First-principles data

(001)-oriented ε-iron monosilicide surface, d_slab = 4.4 Å by PBEsol (remark: doubtful) → surface energy 2.74 J m-2
skippenite (Bi₂Se₂Te) by PET-OMat-S+D3(BJ) (machine-learned potential) → atomic volume 30.1 Å^3/atom [measured: volume = 29.43 Å³/atom (diffraction)]